Formula; Symmetry; Case; Functional; Remark; Result; observed
rhombohedral InAlS3; R3c, rhombohedral; -; PET-OMAD-S (machine-learned potential); -; "Voigt–Reuss–Hill shear modulus 38.96 GPa; E_Hill 101.5 GPa; C11 149.3 GPa; C12 69.78 GPa; C13 51.82 GPa; C33 132.1 GPa"; -
tetragonal LaRh2Si2C; I4/mmm, tetragonal; -; MACE-MPA-0 (machine-learned potential); -; "C44 52.25 GPa; VRH Poisson's ratio 0.321; longitudinal sound speed in the polycrystalline material 5.780 km s⁻¹; aggregate shear-wave velocity V_S 2.965 km s⁻¹; Debye temperature from elastic constants 388.9 K"; -
Ti4Ru3Cu; Pmmm; -; WC; -; electronic density of states near the Fermi level (within about 0.2 eV) 0.631 states/eV per atom; -
monoclinic ordered Ba0.2Sr0.6Ca0.2O; Cm, monoclinic; -; r2SCAN+D3(BJ); doubtful; hole effective mass (harmonic mean over directions) 1.812 mₑ; -
orthorhombic TiW; Cmm2, orthorhombic; -; HLE17; -; electronic density of states near the Fermi level (within about 0.2 eV) 1.471 states/eV per atom; -
monoclinic VMoSi2Ge2; Cm, monoclinic; -; r²SCAN; -; "average distance from Si to its 10 nearest neighbors 2.646 Å; average distance from Ge to its 10 nearest neighbors 2.653 Å"; -
Ga2GeTe; I-42d; +3% biaxial strain in the (001) plane; LDA; -; wavenumber of the lowest-lying optical phonon at the Brillouin zone centre (negative if imaginary) 57.10 cm⁻¹; -
Mo2MnS2Se4; P3m1; -; rVV10; not the ground state; atomic volume 20.3 Å3/atom; -
GdScO3; Pnma; -3% uniaxial strain along [001]; HSE; without LO-TO splitting; maximum zone-center phonon frequency (no LO-TO splitting) 679 cm⁻¹; unstrained GdScO3 (Pnma): highest zone-centre phonon 669 cm⁻¹ (single crystal, polarized Raman scattering at room temperature)
orthorhombic Ca2Cu2AsBi; Amm2, orthorhombic; -; PET-OMat-S (machine-learned potential); -; highest Γ-point phonon frequency of the simulation cell 215.6 cm⁻¹; -
tetragonal Sn3SSeTe; I4mm, tetragonal; -; HSE; -; computed VBM–CBM gap 0.37 eV; -
Sr2OTe; P4/nmm; -; HSE; -; computed min. direct gap 2.843 eV; -